First-principles data

GaTe in Fmm2, no. 42 (lattice fixed to that of AlTe) was studied in optPBE-vdW, where its calculated band gap equals 0.5 eV. As measured, unstrained GaTe (monoclinic, C2/m) has a band gap of 1.7 eV.

GeP4SnZn2 in I-4, no. 82 was studied in HSE06, where its calculated band gap equals 1.9 eV.

Within HSE06, Heusler AgAuZn2 is found to have a calculated band gap of 0.0 eV.

Within PBEsol, GaInSe3TeZn in P1, no. 1 is found to have a calculated band gap of 1.0 eV.

Within r2SCAN, Sr2CuN2 in I4/mmm is found to have a calculated band gap of 0.0 eV.

In2Ir2Sr in I4/mmm, no. 139 was studied in AM05, where its calculated band gap equals 0.0 eV.

Within HISS, Al6As2P3Sb in P-4m2, no. 115 is found to have a calculated band gap of 1.5 eV.

HfNb3P4 in Pm-3m was studied in PBEsol+DMFT, where its calculated band gap equals 0.0 eV.

Li2CaCl2Br2 in Cmmm was studied in PBE0, where its calculated band gap equals 6.7 eV.

AsCdGe2MgP3 in P1, no. 1 (under uniaxial strain of +4.5% in the [010] direction) was studied in HSE06, where its calculated band gap equals 1.7 eV.

Within mBJ, Hf2O8SiSn in Cmmm, no. 65 is found to have a calculated band gap of 3.7 eV.

KAgCdS2 in P2/c was studied in RS-DDH, where its calculated band gap equals 3.5 eV. In the lab, KAgCdS2 (alloy, P-3m1) shows a band gap of 1.92 eV (diffuse reflectance).